Q: What does DFT (LDA) give for alpha-tungsten diphosphide (-2.4% uniaxial strain along [001])?
A: The near-Fermi-level density of states (DOS, window half-width ≈ 0.2 eV) is 0.293 states/eV per atom, the ΔE vs. the undeformed cell is 8.371 meV per atom and the uniaxial stress σ (positive in tension) is -7.337 GPa.

Task: estimate the DFT-PBEsol result for intermetallic Fe5Co4Pt in #123.
Answer: cell volume per atom 11.5 Å³ per atom

Task: estimate the LAK result for SiGe5N8 in #82 (-0.75% biaxial strain in the (001) plane) (remark: doubtful).
Answer: m_h* (harmonic average over directions) 1.515 mₑ

Task: estimate the MACE-MPA-0 (machine-learned potential) result for γ′-Ni3Al in Pm-3m (+2.4% uniaxial strain along [001]).
Answer: cell volume per atom 11.4 Å³ per atom

Task: estimate the PBE+U result for Tl4HgVO5 (thallium mercury vanadium oxide) in #63.
Answer: maximum site-projected spin moment 0.940 μB

Q: What does HSE06@PBE give for a 2D sheet of germanous oxide?
A: The theoretical smallest valence-to-conduction band gap at the same k-point is 3.888 eV.

Q: What does rev-vdW-DF2 give for Ni11Ge2Se4 in #99 (+1.2% biaxial strain in the (001) plane)?
A: The lattice parameter a is 3.645 angstrom, the c is 17.94 angstrom, the density ρ is 7.712 g/cc, the average nearest-neighbour interatomic distance is 2.389 angstrom, the shortest Ni–X distance (X in the first shell) is 2.288 angstrom and the longest Ni–X distance (X = first-shell neighbor) is 2.619 angstrom.

Q: What does DFT-PBE give for In3GaO6 (indium gallium oxide) in #146 (-1.2% uniaxial strain along [0001])?
A: The cell volume per atom is 12.2 Å³ per atom.

Q: What does PW91 give for a 2D sheet of molybdenum(IV) selenide (on the lattice of MoS2)?
A: The theoretical smallest valence-to-conduction band gap at the same k-point is 1.899 eV.

Q: What does vdW-DF-cx give for W2HfVS8 (tungsten hafnium vanadium sulfide) in #25?
A: The near-Fermi-level density of states (DOS, window half-width ≈ 0.4 eV) is 0.472 states/eV per atom.

Q: What does PBE+D3(BJ) give for NbWS2Se2 in #187 (+3% biaxial strain in the (0001) plane)?
A: The out-of-plane strain ε_⊥ for the (0001) orientation is -0.925 %.

Task: estimate the DFT-PBEsol result for cesium lithium lanthanum chloride in #123 (P4/mmm order with 33% unlike pairs) (remark: doubtful: it includes the strain energy of another functional's geometry).
Answer: total-energy difference E − E(ordered Fm-3m) 82.56 meV per atom

Task: estimate the r2SCAN+rVV10 result for HfZr2SiO8 in #38 (remark: doubtful: it includes the strain energy of another functional's geometry).
Answer: formation energy from the elements -3.44 eV atom⁻¹

Experimentally, unstrained ZnGeN2 (Pna21) has a volume of 11.40 Å³/atom (diffraction).
Q: What does DFT (LDA) give for zinc germanium dinitride in #160 (-1.6% biaxial strain in the (0001) plane)?
A: The cell volume per atom is 11.0 Å³ per atom.

Q: What does DFT-PBE give for Zr4Al2CN in #164?
A: The cell volume per atom is 16.9 Å³ per atom.

Experimentally, MgAg (Pm-3m) has a volume of 16.85 Å³/atom (diffraction).
Task: estimate the DFT (LDA) result for CsCl-type MgAg.
Answer: cell volume per atom 17.1 Å³ per atom

Measurements on Ce (Fm-3m) find a = 4.82 Å (dense fcc (low-temperature), below 100 K). Measurements on Ce (hexagonal, P63/mmc) find a density of 6.657 g/cm³.
Task: estimate the DFT-PBEsol result for Ce in Fm-3m (started as C2/m).
Answer: density ρ 9.636 g/cc, average nearest-neighbour interatomic distance 3.244 angstrom, lattice parameter a 4.588 angstrom and shortest interatomic distance involving Ce 3.244 angstrom

Task: estimate the DFT-PBE result for L12 PdFe3 (spins alternating (111) planes).
Answer: net magnetization 0.00 μ_B/atom

Task: estimate the DFT-r2SCAN result for KAu3S2 (potassium gold sulfide) in #12.
Answer: lattice parameter a 18.19 angstrom, lattice parameter b 4.417 angstrom, c 8.708 angstrom, density ρ 7.290 g/cc, average nearest-neighbour interatomic distance 2.467 angstrom and conventional unit cell angle β 115.3 degrees

In the lab, FeTe (P4/nmm) shows an ordered moment of 2.3 μB (for Fe, approximate).
Task: estimate the PW91 result for hexagonal FeTe in P63/mmc.
Answer: near-Fermi-level density of states (DOS, window half-width ≈ 0.2 eV) 0.997 states/eV per atom, spin polarization near E_F -33.00 % and maximum site-projected spin moment 1.912 μB

Task: estimate the DFT-PBE result for Ge3Si in P63mc (remark: doubtful: the gap is so narrow that the bands may be crossed or inverted).
Answer: theoretical smallest valence-to-conduction band gap at the same k-point 0.073 eV

Q: What does DFT-PBE give for LiInIr4O8 (lithium indium iridium oxide) in #216?
A: The lattice parameter a is 8.885 angstrom, the density ρ is 9.646 g/cc and the average nearest-neighbour interatomic distance is 2.092 angstrom.

Q: What does DFT-PBE give for Li2TaSbO6 in R-3?
A: The m_h* (harmonic average over directions) is 2.041 mₑ.

Q: What does DFT-PBE give for RbSr2AsI2 in P-6m2?
A: The cell volume per atom is 40.9 Å³ per atom.